| crystal | space group | system | method | remark | result | measured |
|---|---|---|---|---|---|---|
| AlInN₂ | Pmma | - | rev-vdW-DF2 | - | heat of formation -0.24 eV per atom | - |
| spinel MnIn₂O₄ | - | - | GGA-PBEsol | - | net magnetic moment μ 0.00 μ_B/atom | - |
| Ni₃Fe | Fm3̄m | - | r²SCAN | doubtful: it includes the strain energy of another functional's geometry | heat of formation 0.01 eV per atom | - |
| TiO₂ | P3₂21 | +1.6% (0001) biaxial strain | GGA-PBE | - | lattice parameter along the a axis 5.848 Å; lattice parameter c 6.190 Å; ρ 2.170 g/cm^3; nearest-neighbor distance averaged over all atoms 1.826 Å; d_min(Ti–first shell) 1.826 Å; d_max from Ti to its first coordination shell 1.826 Å | unstrained TiO2 (phase not stated): density 4.26 g/cm³ (theoretical density) |
| alpha-Zr | P63/mmc | +1.12% shear strain between [0001] and [1-100] | GGA-PBEsol | - | lowest zone-center optical phonon frequency (negative if imaginary) 63.35 cm-1 | - |
| BaGeO₂ | - | ultrathin sheet | WC | - | ionization energy 2.92 eV | - |
| MoSi₂C₃ | P3m1 | - | PET-MAD-S 1.6 (machine-learned potential) | - | lowest zone-center optical phonon frequency (negative if imaginary) 77.97 cm-1 | - |
| Ti₃CoNi₄Si₄ | Pm | - | PET-OMat-S (machine-learned potential) | - | bulk modulus B 172 GPa | - |
| NbW3Se8 | Imm2 | +4.5% shear strain between [001] and [010] | PBE+D3(BJ) | doubtful | near-Fermi-level density of states (DOS, window half-width ≈ 0.4 eV) 0.265 states/eV per atom | - |
| TiTaNbRu₃ | Amm2 | -2.4% (010) biaxial strain | r²SCAN | - | d_max from Ti to its first coordination shell 2.716 Å; perpendicular strain ε_⊥ along the (010) normal 2.578 % | - |
| Ni2InSb | Pmma | -2% uniaxial strain along [001] | GGA-PBE | - | volume 17.5 Å^3/atom | - |
| cuprite Cu₂O | - | - | r²SCAN | - | reciprocal of the direction-averaged inverse hole effective mass 0.439 m₀ | hole mass 0.56 m_e |
| MgZnSe₂ | P3m1 | under uniaxial strain of +1.5% in the [112̄0] direction | PET-OMat-S+D3(BJ) (machine-learned potential) | - | strain energy per atom 0.912 meV/atom; stress along the uniaxial loading direction (positive for tension) 0.794 GPa | - |
| Sn₂OF₂ | C2/m | +1% (001) biaxial strain | rev-vdW-DF2 | - | strain energy per atom 0.005 meV/atom; ⟨σ_∥⟩ (tension positive) 0.311 GPa | - |
| Ge2Si3C3Sn2 | R3m | - | r²SCAN | - | heat of formation 0.44 eV per atom | - |
| beta-FeSO₄ | - | - | PBE+U | - | volume 12.4 Å^3/atom | volume 11.81 Å³/atom (293 K, diffraction) |
| SrGeTeS₆ | P3̄1c | - | r²SCAN | - | volume 24.9 Å^3/atom | - |
| Ga₃AlN₂P₂ | Cm | applied [010]–[100] shear of +2.25% | SCAN | - | near-Fermi-level density of states (DOS, window half-width ≈ 0.2 eV) 0.065 states/eV per atom | - |
| Ca₂CoAg | P4/mmm | -1% (001) biaxial strain | MACE-MPA-0 (machine-learned potential) | - | strain energy per atom 0.893 meV/atom; ⟨σ_∥⟩ (tension positive) -0.638 GPa | - |
| In2PI | P-6m2 | at 1 GPa | rev-vdW-DF2 | - | lattice parameter along the a axis 4.165 Å; lattice parameter c 18.85 Å; ρ 4.544 g/cm^3; nearest-neighbor distance averaged over all atoms 2.803 Å; d_min(I–first shell) 3.119 Å; d_max from I to its first coordination shell 3.119 Å | - |
| MgZnO₂ | I4₁/amd | uniaxial ε_[100] = +1%, ε_⊥ = 0 | HSE06@PBE | - | calculated direct band gap 4.686 eV | MgZnO2 (alloy, P63mc): band gap 4.5 eV (film) |
| alpha-SnO | P4/nmm | +1.5% biaxial strain in the (001) plane, other dimensions held | PBE+D3(BJ) | - | calculated direct band gap 1.933 eV | unstrained SnO (P4/nmm): smallest direct gap 2.5 eV |
| InSn | R3̄m | - | GGA-PBEsol | - | ρ 7.496 g/cm^3; nearest-neighbor distance averaged over all atoms 3.291 Å; lattice parameter along the a axis 3.349 Å; lattice parameter c 15.98 Å; shortest interatomic distance involving Sn 3.291 Å | - |
| SnGe | F-43m | -0.5% biaxial strain in the (110) plane | LDA | - | volume 28.0 Å^3/atom | - |
| Zr3HfO8 | Amm2 | -2% uniaxial strain along [100] | GGA-PBE | - | calculated E_g 4.10 eV | - |
| pyrite CoS₂ | - | - | GGA-PBEsol | doubtful | nearest-neighbor distance averaged over all atoms 2.206 Å | - |
| InAlAsBi | Pmm2 | on the lattice of InAlAsSb | GGA-PBE | without LO-TO splitting | highest-frequency Γ mode without LO–TO splitting 312 cm-1 | - |
| TaCo₆Ge₆ | P6/mmm | - | GGA-PBE | - | heat of formation -0.20 eV per atom | - |
| Mo3VS8 | Pmm2 | - | PBE+D3(BJ) | - | heat of formation -1.01 eV per atom | - |
| elpasolite Cs₂NaYCl₆ | - | using the Cs₂NaLaCl₆ cell parameters | r²SCAN | doubtful | reciprocal of the direction-averaged inverse hole effective mass 2.047 m₀ | - |
| CuBiSe₂ | P3m1 | - | vdW-DF-C09 | doubtful: it includes the strain energy of another functional's geometry | heat of formation -0.01 eV per atom | CuBiSe2 (phase not stated): formation enthalpy -105.9 kJ/mol (298 K, EMF) |
| CdZnGe₂O₆ | R3 | - | GGA-PBEsol | - | volume 10.6 Å^3/atom | - |